Benchmark for CsSn (I41/acd)

Volume
- calculated, DFT-r2SCAN: 47.09 Å³/atom
- experiment: 45.51 Å³/atom (295 K, diffraction)